α-La₂S₃(101), terminated by La (out of LaS), with S (out of LaS) and S beneath, from the bulk band edges / HSE / ionization energy 5.0 eV
ordered Cd₀.₂₅Zn₀.₇₅Se (space group P-43m), Al at the Zn position / HSE / transition level above valence band (+1/0) 2.08 eV / transition level below conduction band (+1/0) 0.02 eV
Sr₂BaAs₂ (space group P-3m1), As interstitial / r²SCAN+rVV10 with HSE06 band edges / emission width at 300 K (electron capture at charge 0) 0.30 eV
NpI₃ (space group Cmcm) / r²SCAN+rVV10 / layer thickness between outermost nuclei 4.88 Å / layer spacing in the crystal 7.03 Å / shortest contact between layers 4.24 Å
In₂C₃N₆(01-12) (space group R-3c), N-terminated, with C beneath, from the bulk band edges / r²SCAN / ionization energy 6.8 eV
ZnCo₃C (space group Pm-3m), neutral Co vacancy defect, under cobalt-rich conditions / r²SCAN / formation energy 1.0 eV
NbP₂S₈(001) (space group P-4n2), S-terminated, with 2 S, P and S beneath / r²SCAN / outer atoms move out from slab middle (S) 0.10 Å
Ga₂Ba₄O₇ (space group P2₁/c), Sn at the Ga position, on the 4e position, fractional coordinates 0.07, 0.07, 0.2 / r²SCAN with HSE06 band edges (remark: further charges may be stable) / transition level above valence band (+1/-1) 3.24 eV / transition level below conduction band (+1/-1) 1.81 eV
tetragonal LiBO₂, Zn at the Li position / r²SCAN with HSE06 band edges (remark: further charges may be stable) / zero phonon line (hole capture at charge -1) 6.92 eV / relaxation energy (hole capture at charge -1) 1.61 eV / mean phonon energy (hole capture at charge -1) 80 meV / lower bound on the Huang Rhys factor (hole capture at charge -1) 20.2 / classical barrier to nonradiative capture (hole capture at charge -1) 4.40 eV / emission peak if radiative (hole capture at charge -1) 5.32 eV
Cr0.5Ru0.5O2 (space group P42/mnm), random alloy / r²SCAN+U / mean nearest neighbour distances (Cr–O) 1.94 Å / mean nearest neighbour distances (Ru–O) 1.95 Å
Si2N2O (space group Cmc21), vacancy of N next to a vacancy of Si / HSE (remark: v_N–v_Si(-2) can rearrange into a lower defect; v_N–v_Si can rearrange into a lower defect) / net spin moment (charge -2) 1 μB
Ti₂Ca₃O₇ (space group Cmc2₁), N at the O position, Wyckoff position 8b at (0.08, 0.04, 0.24), most favourable chemical potential limit for the defect / r²SCAN with HSE06 band edges (remark: further charges may be stable) / formation energy with Fermi level at valence band top (charge +3) -3.44 eV / formation energy with Fermi level at valence band top (charge +2) -1.44 eV / formation energy with Fermi level at valence band top (charge +1) 0.55 eV / formation energy with Fermi level at valence band top (charge 0) 2.38 eV / formation energy with Fermi level at valence band top (charge -1) 4.08 eV
Cu₂Y₂O₅(100) (space group Pnma), CuO₂-terminated, with CuO₂ and Y₄O₂ beneath / r²SCAN / moment within spheres of topmost atoms (Cu) 0.47 μB
InBiS₃ (space group P2₁/m), Sn at the Bi position / r²SCAN+rVV10 with HSE06 band edges (remark: further charges may be stable) / transition level above valence band (+1/-1) 1.14 eV / transition level below conduction band (+1/-1) 0.82 eV
ordered GeSe₀.₂₅S₀.₇₅ (space group P-1) / r²SCAN+rVV10 with HSE06 band edges / p type limit above valence band -0.29 eV / n type limit below conduction band 0.69 eV
V₂CAs MAX phase(10-11), V-terminated, with C beneath / r²SCAN / work function 3.5 eV
Cu2FeGeS4 (space group I-42m), (001) surface, ending in half a plane of Cu over 2 S, from the bulk band edges / r²SCAN / electron affinity 4.2 eV
Cu₃Pd₂Sr(10-11) (space group P6/mmm), Cu-terminated, with Pd beneath and, on the other side, Pd-terminated, with SrCu₂ beneath / r²SCAN / mean surface energy 1.34 J/m² / mean tensile surface stress averaged over directions 1.0 N/m
CuZrSc₂(100) (space group P4/mmm), terminated by 2 Sc, with ZrCu beneath and, on the other side, ZrCu-terminated, with 2 Sc beneath / r²SCAN / mean surface energy 1.62 J/m² / mean tensile surface stress averaged over directions 1.5 N/m
Y5Tl3 (space group P63/mcm), (0001) surface, ending in 2 Y over Y3Tl3 and, on the other side, ending in Y3Tl3 over 2 Y / r²SCAN / mean surface energy 0.99 J/m² / mean tensile surface stress averaged over directions 0.3 N/m
Ni₃Ta (space group P2₁/m) / r²SCAN / volume 12 Å³/atom; vs lab value: Ni3Ta (Pmmn): volume 12.34 Å³/atom (diffraction)
Al₇Fe₂MgLa(010) (space group Pbam), Al-terminated, with LaAl₂ beneath / r²SCAN / work function 3.9 eV
Y₂BaSi₂O₇F₂ (space group P-1), Al at the Si position, Wyckoff 2i, x = 0.27, y = 0.93, z = 0.22, growth conditions giving the defect its lowest formation energy / r²SCAN with HSE06 band edges (remark: further charges may be stable) / formation energy with Fermi level in mid gap -0.24 eV
ZnCu₂SiSe₃S(11-1) (space group Cm), terminated by a half layer of Zn, with S beneath, from the bulk band edges / HSE / electron affinity 4.0 eV
cubic perovskite NbBaO₃ (space group Pm-3m) / r²SCAN / nearest neighbours (Nb–O) 2.05 Å / nearest neighbours (Ba–O) 2.90 Å
IrInO₄(11-1) (space group P2₁/c), O-terminated, with O and O beneath / r²SCAN / outer atoms move out from slab middle (O) 0.02 Å
C₈H₂₄F₆N₇NiP(010) (space group P-1), terminated by 2 H, with H and C₃H beneath / r²SCAN+rVV10 / tensile surface stress averaged over directions 0.1 N/m
ZnMg₂Te₃ (space group Cc), Al at the Mg position, 4a (0, 0.08, 0), allowed μ_i giving the lowest defect ΔH_f / r²SCAN+rVV10 with HSE06 band edges / formation energy with Fermi level at valence band top (charge +1) -1.27 eV / formation energy with Fermi level at valence band top (charge -1) 3.73 eV
ordered CuInTe₁.₅S₀.₅ (space group C2), Sn at the In position / r²SCAN+rVV10 with HSE06 band edges / emission width at 300 K (hole capture at charge 0) 0.26 eV
Sc5BSe4 (space group I4/m), (001) surface, ending in Sc5BSe4 over Sc5BSe4 / r²SCAN / tensile surface stress averaged over directions 1.8 N/m
cubic In₂O₃, N at the O position adjacent to H at an interstitial site / HSE (remark: N_O–H_i(+6) is lower with its parts further apart; N_O–H_i(+6) may not be converged; the host may rearrange around N_O–H_i(+6)) / net spin moment (charge +6) 0 μB
Ga₂Te₅ (space group I4/m), Br at the Te position, 8h position, fractional coordinates 0.19, 0.33, 0 / r²SCAN+rVV10 with HSE06 band edges (remark: further charges may be stable) / zero phonon line (hole capture at charge 0) 1.24 eV / relaxation energy (hole capture at charge 0) 0.47 eV / mean phonon energy (hole capture at charge 0) 14 meV / lower bound on the Huang Rhys factor (hole capture at charge 0) 33.5 / classical barrier to nonradiative capture (hole capture at charge 0) 0.31 eV / emission peak if radiative (hole capture at charge 0) 0.77 eV